formula & space group & case & measured & theory & remark & result \\
\hline
GdAgGe & P-62m & -0.8% biaxial strain in the (0001) plane & unstrained GdAgGe (P-62m): volume = 20.92 Å³/atom (diffraction) & PET-OMat-S (machine-learned potential) & - & volume 21.4 Å³/atom \\
ordered ZnSe$_{0.5}$Te$_{0.5}$ & R3m & +1% uniaxial deformation along [0001] & unstrained ZnSe0.5Te0.5 (alloy, F-43m): band gap = 2.3 eV & GGA-PBEsol & - & theoretical bandgap energy 0.46 eV \\
HgHfNSb & P3m1 & - & - & GGA-PBE & - & ΔH$_{f}$ 0.22 eV per atom \\
ordered Sn$_{0.5}$Si$_{0.25}$Ge$_{0.25}$O$_{2}$ & Cmmm & under 8 GPa & - & LDA & - & reciprocal of the direction-averaged inverse hole effective mass 1.349 m₀ \\
Li$_{2}$TaAsO$_{6}$ & R$\bar{3}$ & - & - & GGA-PBEsol & - & electron band mass 0.68 m₀ \\
ordered W$_{0.5}$Mo$_{0.5}$S$_{0.5}$Se$_{1.5}$ & P3m1 & -3% equibiaxial strain in (0001) & - & PBE+D3(BJ) & - & reciprocal of the direction-averaged inverse hole effective mass 1.342 m₀; energy relative to the unstrained structure 28.20 meV atom⁻¹; average in-plane normal stress (+ tensile, − compressive) -8.157 GPa \\
Na$_{2}$In$_{2}$O$_{3}$Se & Imm2 & - & - & PBE+D3(BJ) & doubtful: the gap is so narrow that the bands may be inverted & electron band mass 0.10 m₀ \\
Na$_{6}$SbBi & P$\bar{6}$m2 & +2% uniaxial deformation along [0001] & - & r²SCAN & - & theoretical bandgap energy 0.52 eV \\